Calculated properties

At the HSE level, BaHfSi3O9 [P-6c2] shows a computed lowest direct bandgap of 6.67 eV.
At the HSE level, rhombohedral LaWN3 shows a computed lowest direct bandgap of 2.27 eV and a computed E_g^SOC of 1.94 eV. As measured, it has a smallest direct gap of 2.2 eV (powder) and a band gap of 1.2 eV (powder).
According to HSE, CaBi3O6 [C2/c] has a computed lowest direct bandgap of 2.14 eV.
At the HSE level, GeTe2 [I-42d] shows a computed lowest direct bandgap of 1.59 eV and a computed E_g^SOC of 0.58 eV. Experimentally, GeTe2 (phase not stated) has an optical gap of 0.7 eV (film, crystallised by annealing at 200 C, 100 nm thick, Tauc plot).
According to HSE, Ag2MgSiSe3S [Pc] has a computed lowest direct bandgap of 2.59 eV and a computed E_g^SOC of 2.41 eV.
At the HSE level, the silver bismuth oxide Ag2BiO3 [Pnn2] shows a computed lowest direct bandgap of 1.65 eV and a computed E_g^SOC of 1.59 eV. Measurements on it find an optical gap of 1.25 eV (roughly, at an unstated temperature, by spectroscopic ellipsometry, on a polycrystal).
According to r²SCANh, TiNbSbO6 [P-1] has a computed lowest direct bandgap of 3.30 eV, a computed E_g^SOC of 3.29 eV, a theoretical density of 5.42 g/cc and a decomposition energy ΔE_d (compound minus competing phases) of 7 meV atom⁻¹.
According to HSE, 4H-BaMnO3 [P63/mmc] has a computed lowest direct bandgap of 3.42 eV.
At the HSE level, perovskite NaSbO3 [Pnma] shows a computed lowest direct bandgap of 3.05 eV, a theoretical density of 5.68 g/cc and a decomposition energy ΔE_d (compound minus competing phases) of 71 meV atom⁻¹. In experiments on NaSbO3 (R-3), the density is 4.8 g/cm³ (powder, commercial grade, about 95% pure). In experiments on NaSbO3 (ilmenite, R-3), the band gap is 3.6 eV.
According to HSE, CdIn4P4Se [R3m] has a computed lowest direct bandgap of 1.19 eV and a computed E_g^SOC of 1.14 eV.
According to r²SCAN, Na2AgP [Cmcm] has a computed lowest direct bandgap of 1.04 eV.
According to HSE, the magnesium beryllium oxide MgBeO2 [Pna2_1] has a computed lowest direct bandgap of 6.55 eV.